compound	symmetry	case	theory	remark	result	measured
D022 NbPd$_3$	I4/mmm	(110) plane strained biaxially by -1.5%, remaining dimensions unchanged	r²SCAN-L	-	density of states within about 0.2 eV of the Fermi level 0.489 states/eV per atom; mean Fermi velocity 4.495 10⁵ m/s; energy relative to the unstrained cell 10.77 meV/atom; mean in-plane stress, positive in tension -7.639 GPa	-
IrMnSnTi	F-43m	-	PBEsol	without LO-TO splitting	top optical phonon 239 cm-1	-
AsSi$_2$Ti$_6$	P-62m	-	r2SCAN	-	volume 15.7 Å³/atom	-
S$_2$SeZn$_3$	P-4m2	-	Stillinger-Weber (force field)	-	volume 20.8 Å³/atom	-
LiAgPb2I6	R3	at 6 GPa	r2SCAN	-	change in volume -16.90 %	-
InGa5PSb5	Pmm2	-	PBEsol	-	energy of formation -0.11 eV/atom	-
AlNbPd$_2$	P4/mmm	at a pressure of 6 GPa	HSE06	-	lowest optical phonon at the zone centre (negative if imaginary) 121.7 cm⁻¹	-
MoPTi	Pmmn	-	PBEsol	-	longitudinal speed of sound in a polycrystal 6.966 km/s; transverse speed of sound in a polycrystal 3.659 km/s; elastic Debye temperature 500.9 K	-
AsOsSb	Pmn2$_1$	-	HSE06	-	calculated band gap 1.07 eV	-
Cs2AcLaTeS3	Pm	-	r2SCAN	-	hole mass (harmonic mean over directions) 0.710 m_e	-
AsHSr	R3m	-	PBEsol	-	elastic Debye temperature 271.7 K	-
CuGaHg$_2$S$_4$	I-4	-	r²SCAN+D3(BJ)-ATM	-	volume 21.7 Å³/atom	-
InRh$_3$	Pm-3m	-	r2SCAN	-	density of states within about 0.2 eV of the Fermi level 1.029 states/eV per atom; mean Fermi velocity 3.251 10⁵ m/s; Drude plasma energy (mean over directions) 5.089 eV; resistivity times mean free path, ρλ (mean over directions) 8.298 10⁻¹⁶ Ω m²	-
KAlSiO4	I-4	+3.6% biaxial strain in the (110) plane	r2SCAN	without LO-TO splitting	top optical phonon 1025 cm-1	-
C$_6$GeSi$_5$	P-4m2	-	PBEsol	-	lowest optical phonon at the zone centre (negative if imaginary) 163.9 cm⁻¹; mean lattice thermal conductivity at 300 K 189.4 W/(m K); lattice thermal conductivity across the c axis at 300 K 231.2 W/(m K); mean lattice thermal conductivity at 300 K with a single isotope of each element 241.6 W/(m K)	-
AcNa$_2$S$_4$Y	P2/m	at a pressure of 6 GPa	HSE06	-	calculated band gap 3.08 eV	-
AsBeLi	P6$_3$mc	-	PET-OMAD-S (machine-learned potential)	-	energy of formation -0.47 eV/atom	-
CuHfW	P4/nmm	-	PET-MAD-S 1.6 (machine-learned potential)	-	shear modulus (Hill average) 77.51 GPa; Young's modulus (Hill average) 200.4 GPa; elastic constant C11 253.8 GPa; elastic constant C12 112.3 GPa; elastic constant C13 115.4 GPa; elastic constant C33 255.3 GPa	-
Au2AgIn	P4/mmm	-	HSE12s	-	density of states within about 0.2 eV of the Fermi level 0.288 states/eV per atom; mean Fermi velocity 13.13 10⁵ m/s	-
Cu$_3$GaO$_6$Sc$_2$	C2/m	-	MS-B86bl	doubtful	hole mass (harmonic mean over directions) 2.826 m_e	-
Al$_3$PdSc$_3$Si$_2$	P-62m	-	r2SCAN	-	phonon-limited resistivity at 300 K 40.8 μΩ cm	-
CoZr$_2$	I4/mcm	-	r²SCAN+rVV10	-	density of states within about 0.2 eV of the Fermi level 1.068 states/eV per atom	-
rhombohedral Se	R-3	at 4 GPa	vdW-DF3-opt2	-	volume 22.6 Å³/atom	Se (R-3) at ambient pressure: volume 27.51 Å³/atom (diffraction)
beta-Ga2O3	C2/m	-1.6% uniaxial strain along [100]	vdW-DF2	-	energy relative to the unstrained cell 1.331 meV/atom; uniaxial stress, positive in tension -2.151 GPa	-
AgCu$_7$	Fm-3m	-	r2SCAN	-	density of states within about 0.2 eV of the Fermi level 0.300 states/eV per atom	-
CdSTe$_2$Zn$_2$	I-4m2	under uniaxial strain of +3% in the [001] direction	PBEsol	-	calculated band gap 0.65 eV	-
Au$_3$RbSe$_2$	P-3m1	-	PBEsol	-	volume 28.0 Å³/atom	volume 28.17 Å³/atom (diffraction)
Br$_2$ClNa$_3$	Cmcm	-	PBEsol	without LO-TO splitting	top optical phonon 226 cm-1	-
CoGaNi$_2$	P4/mmm	under uniaxial strain of -2% in the [001] direction	rVV10	-	net moment 0.49 μB/atom	-
GeMgN$_2$	I-42d	-	HSE06	-	volume 11.7 Å³/atom	-
AlGaLa	P6$_3$/mmc	-	optPBE-vdW	-	lowest optical phonon at the zone centre (negative if imaginary) 50.57 cm⁻¹	-
VMnGa	I4mm	+0.75% uniaxial strain along [001]	LDA	without LO-TO splitting	top optical phonon 351 cm-1	-